Debye temperature: theory against experiment

Ca2PdGe3 (P6/mmm): calculated: r2SCAN 338 K | expt.: 298 K (calorimetric, specific heat)
CeNi2 (Fd-3m): calculated: r2SCAN 293 K | expt.: 227 K
B1 LiF: calculated: HSE06 726 K; PBEsol 735.1 K; PBE0 728 K | expt.: 730 K (approximate, at or below 40 K); 734 K (0 K); 740 K (0 K, calorimetric, low-temperature heat capacity); 735 K (cubic)
EuCo2Si2 (I4/mmm): calculated: r2SCAN 466 K; PBEsol 468.9 K; SevenNet-l3i5 (machine-learned potential) 385.7 K | expt.: 332 K (single crystal, calorimetric, low-temperature specific heat)
rock-salt LaN (Fm-3m): calculated: r2SCAN 405.6 K; LDA 400 K; PBE 393.1 K | expt.: 300 K (B1, calorimetric, computed per mole of metal atoms, not per mole of all atoms, low-temperature specific heat)
EuAgSb (P63/mmc): calculated: r2SCAN+rVV10 224 K | expt.: 218 K (hexagonal, Ag site fully occupied, ceramic, from elastic constants, ultrasonic sound velocities)
fluorite-type LaH2 (Fm-3m): calculated: PBEsol 337.3 K; HSE06 361.5 K; r2SCAN 358 K | expt.: 348 K (calorimetric, low-temperature heat capacity)
PbTe (Fm-3m): calculated: PBEsol 185.5 K; LDA 192.1 K; PET-MAD-S 1.6 (machine-learned potential) 161.1 K | expt.: 130 K (calorimetric, average over 20-260 K); 127 K (NaCl type, 298 K, diffraction, X-ray Debye-Waller factors); 125 K (cubic, single crystal); 136 K (from elastic constants, ultrasonic wave velocity)
hexagonal VB2: calculated: PBEsol 1162 K; r2SCAN 1164 K; HSE06 1198 K | expt.: 880 K; 693 K (calorimetric, low-temperature heat capacity)
PrB6 (Pm-3m): calculated: r2SCAN 774 K; MACE-MPA-0 (machine-learned potential) 663.4 K | expt.: 730 K; 780 K (diffraction, x-ray)
ThCr2Si2-type LaPd2As2: calculated: LDA 281 K; PBE0 287 K; HSE06 289 K | expt.: 261 K (calorimetric, low-temperature specific heat)
Ni2SiO4 (Fd-3m): calculated: r2SCAN 708.5 K; r2SCAN+U 717 K; PBEsol 653.5 K | expt.: 708 K (single crystal, from elastic constants, mean sound speed from measured single-crystal elastic constants)